Computed values

tetragonal cerium tetraboride (space group P4/mbm) by RPBE => cell volume per atom 11 Å3/atom [experiment: volume 10.64 Å³/atom (diffraction)]
hexagonal AsClHg3S4 (space group P63mc) by r²SCANh => cell volume per atom 25 Å3/atom
B2 AlPd by revTPSS => cell volume per atom 14 Å3/atom
triclinic B10Ba2O17 (space group P-1) by MS2 (remark: it relaxed far from the starting structure) => cell volume per atom 11 Å3/atom [experiment: volume 10.64 Å³/atom (296 K, diffraction)]